Compound; Symmetry; System; Functional; Remark; Result; experiment
rock-salt CaO; Fm-3m; +3% biaxial strain in the (001) plane; DFT-PBE; -; "mass density 3.147 g/cc; mean nearest-neighbour (NN) spacing 2.382 Å; minimum distance from Ca to its nearest neighbors 2.382 Å; d_max from Ca to its first coordination shell 2.492 Å; out-of-plane strain normal to (001) -1.563 %"; unstrained CaO (lime, cubic, Fm-3m): density = 3.32 g/cm³
Al2NP; P-4m2; -; DFT-PBEsol; -; "mass density 2.783 g/cc; mean nearest-neighbour (NN) spacing 2.058 Å; a-axis lattice constant 3.477 Å; c-axis length 4.883 Å; Al-site bond length averaged over the 4 nearest neighbours 2.136 Å"; -
In6AlAs7; I-4m2; -; DFT (LDA); -; "mass density 5.511 g/cc; mean nearest-neighbour (NN) spacing 2.579 Å; a-axis lattice constant 4.232 Å; c-axis length 41.73 Å; As-site bond length averaged over the 4 nearest neighbours 2.589 Å"; -
Ga3B3N4Sb2; P-6m2; -; rev-vdW-DF2; -; "mass density 4.319 g/cc; mean nearest-neighbour (NN) spacing 2.055 Å; a-axis lattice constant 3.558 Å; c-axis length 18.98 Å; Sb-site bond length averaged over the 3 nearest neighbours 2.054 Å"; -
LiZnPSe4; I-4; -; DFT-PBEsol; -; "mass density 4.107 g/cc; mean nearest-neighbour (NN) spacing 2.300 Å; a-axis lattice constant 6.029 Å; c-axis length 9.324 Å; avg. 1NN shell distance (Se site) 2.224 Å"; -
HfZrNiP; Pm; -; DFT-PBE; -; "mass density 9.023 g/cc; mean nearest-neighbour (NN) spacing 2.496 Å; a-axis lattice constant 5.220 Å; b lattice parameter 3.622 Å; c-axis length 7.447 Å; β (conventional cell) 110.1 °"; -
Cu3PS4; Pc; -; DFT-r2SCAN; -; "mass density 4.071 g/cc; mean nearest-neighbour (NN) spacing 2.150 Å; a-axis lattice constant 6.002 Å; b lattice parameter 7.078 Å; c-axis length 6.732 Å; β (conventional cell) 93.59 °"; -
HgZnTe2; P6_3mc; -; DFT-PBE; -; "mass density 6.534 g/cc; mean nearest-neighbour (NN) spacing 2.731 Å; a-axis lattice constant 4.533 Å; c-axis length 14.88 Å; Hg-site bond length averaged over the 4 nearest neighbours 2.846 Å"; -
MgAl2Ge2; P-3m1; -; DFT-PBEsol; -; "mass density 3.808 g/cc; mean nearest-neighbour (NN) spacing 2.588 Å; a-axis lattice constant 4.095 Å; c-axis length 6.712 Å; Mg-site bond length averaged over the 6 nearest neighbours 2.851 Å"; a = 4.117, c = 6.787 Å (X-ray powder diffraction)
MnNi3; P4/mmm; -; DFT-PBE; not the ground state; "mass density 8.686 g/cc; mean nearest-neighbour (NN) spacing 2.494 Å; a-axis lattice constant 2.494 Å; c-axis length 7.098 Å; Ni-site bond length averaged over the 8 nearest neighbours 2.498 Å"; -
CdZrO2Br2; P4mm; -; PBE+D3(BJ); -; "mass density 5.754 g/cc; mean nearest-neighbour (NN) spacing 2.436 Å; a-axis lattice constant 3.682 Å; c-axis length 8.419 Å; Cd-site bond length averaged over the 4 nearest neighbours 2.384 Å"; -
Sn3C3Si2; P3m1; -; DFT-PBEsol; -; "mass density 5.637 g/cc; mean nearest-neighbour (NN) spacing 2.168 Å; a-axis lattice constant 3.515 Å; c-axis length 12.34 Å; C-site bond length averaged over the 4 nearest neighbours 2.151 Å"; -
GeAsO3; Fm-3m; -; DFT-PBEsol; -; "mass density 5.632 g/cc; mean nearest-neighbour (NN) spacing 2.040 Å; a-axis lattice constant 7.726 Å; Ge-site bond length averaged over the 12 nearest neighbours 2.733 Å"; -
diamond (C); -; -; DFT-PBE; -; "mass density 3.502 g/cc; mean nearest-neighbour (NN) spacing 1.547 Å; a-axis lattice constant 3.572 Å; C-site bond length averaged over the 4 nearest neighbours 1.547 Å"; density = 3.5 g/cm³ (diamond, CVD), a = 3.57 Å (diamond, natural diamond)
InGaSbP; R3m; -; DFT-PBEsol; -; "mass density 5.172 g/cc; mean nearest-neighbour (NN) spacing 2.522 Å; a-axis lattice constant 4.249 Å; c-axis length 83.12 Å; P-site bond length averaged over the 4 nearest neighbours 2.522 Å"; -
Pb2TiRuO6; P4/mmm; -; DFT-PBE; -; "mass density 8.773 g/cc; mean nearest-neighbour (NN) spacing 2.135 Å; a-axis lattice constant 3.950 Å; c-axis length 8.001 Å; Ru-site bond length averaged over the 6 nearest neighbours 1.992 Å"; -
PbSi2C2Sn; Imm2; at 3 GPa; DFT-r2SCAN; -; "mass density 6.418 g/cc; mean nearest-neighbour (NN) spacing 2.067 Å; Pb-site bond length averaged over the 2 nearest neighbours 2.853 Å"; -
Li2PNbS6; R3; -; DFT-PBE; -; "mass density 2.439 g/cc; mean nearest-neighbour (NN) spacing 2.182 Å; a-axis lattice constant 6.326 Å; c-axis length 19.46 Å; P-site bond length averaged over the 6 nearest neighbours 2.855 Å"; -
ZrPt7Si8; Pm; -; DFT-r2SCAN; -; "mass density 11.18 g/cc; mean nearest-neighbour (NN) spacing 2.439 Å; a-axis lattice constant 8.328 Å; b lattice parameter 3.606 Å; c-axis length 8.349 Å; β (conventional cell) 95.29 °"; -
In2AlP3; P3m1; -; DFT-PBEsol; -; "mass density 4.086 g/cc; mean nearest-neighbour (NN) spacing 2.450 Å; a-axis lattice constant 4.059 Å; c-axis length 9.955 Å; P-site bond length averaged over the 4 nearest neighbours 2.488 Å"; -
Ru3Nb3CN5; P4mm; -; DFT-PBEsol; -; "mass density 9.102 g/cc; mean nearest-neighbour (NN) spacing 2.119 Å; a-axis lattice constant 3.030 Å; c-axis length 13.20 Å; Ru-site bond length averaged over the 6 nearest neighbours 2.158 Å"; -
LaNbC2; P4/mmm; -; DFT-PBEsol; -; "mass density 7.345 g/cc; mean nearest-neighbour (NN) spacing 2.430 Å; a-axis lattice constant 3.437 Å; c-axis length 4.897 Å; La-site bond length averaged over the 6 nearest neighbours 2.436 Å"; -
Ca3Zr3In2C2; P-4m2; -; DFT-r2SCAN; -; "mass density 4.995 g/cc; mean nearest-neighbour (NN) spacing 2.536 Å; a-axis lattice constant 4.734 Å; c-axis length 9.607 Å; Ca-site bond length averaged over the 2 nearest neighbours 2.453 Å"; -
RuCoNi; P3m1; -; DFT-PBEsol; -; "mass density 10.48 g/cc; mean nearest-neighbour (NN) spacing 2.482 Å; a-axis lattice constant 2.558 Å; c-axis length 6.114 Å; Ni-site bond length averaged over the 12 nearest neighbours 2.538 Å"; -
Ba2SnPbO6; P4/mmm; -; DFT-PBE; -; "mass density 7.459 g/cc; mean nearest-neighbour (NN) spacing 2.278 Å; a-axis lattice constant 4.262 Å; c-axis length 8.537 Å; Sn-site bond length averaged over the 6 nearest neighbours 2.106 Å"; -
Ni3Cu3InSn; Pmm2; -; DFT-r2SCAN; -; "mass density 8.327 g/cc; mean nearest-neighbour (NN) spacing 2.432 Å; a-axis lattice constant 2.978 Å; b lattice parameter 7.407 Å; c-axis length 5.426 Å; avg. 1NN shell distance (Cu site) 2.700 Å"; -
TaVO5; Pm; at 12 GPa; DFT (LDA); -; "mass density 6.997 g/cc; V-site bond length averaged over the 6 nearest neighbours 1.837 Å"; -
V3Cu3Sn2; P-6m2; -; DFT-PBE; -; "mass density 7.870 g/cc; mean nearest-neighbour (NN) spacing 2.575 Å; a-axis lattice constant 5.577 Å; c-axis length 4.551 Å; V-site bond length averaged over the 12 nearest neighbours 2.777 Å"; -
CdSTe4; Pmn2_1; -; DFT-PBEsol; -; "mass density 5.864 g/cc; mean nearest-neighbour (NN) spacing 2.690 Å; a-axis lattice constant 8.281 Å; b lattice parameter 7.879 Å; c-axis length 5.685 Å; avg. 1NN shell distance (Te site) 2.721 Å"; -
ZrAu2; I4/mmm; -; DFT-PBEsol; -; "mass density 14.72 g/cc; mean nearest-neighbour (NN) spacing 2.883 Å; a-axis lattice constant 3.541 Å; c-axis length 8.727 Å; Zr-site bond length averaged over the 10 nearest neighbours 2.902 Å"; a = 3.544, c = 8.732 Å (MoSi2 type)
Sr4SbNbO8; C2/m; -; DFT-PBE; -; "mass density 5.094 g/cc; mean nearest-neighbour (NN) spacing 2.186 Å; a-axis lattice constant 13.49 Å; b lattice parameter 4.220 Å; c-axis length 8.381 Å; β (conventional cell) 108.7 °"; -
Ni2MnGa; Fm-3m; -0.5% biaxial strain in the (001) plane; DFT-PBE; -; "mass density 8.201 g/cc; mean nearest-neighbour (NN) spacing 2.516 Å; minimum distance from Ga to its nearest neighbors 2.516 Å; d_max from Ga to its first coordination shell 2.516 Å; out-of-plane strain normal to (001) 1.040 %"; unstrained Ni2MnGa (L21, Fm-3m): density = 8.13 g/cm³ (293 K, X-ray density from cell 5.827 A, X-ray diffraction)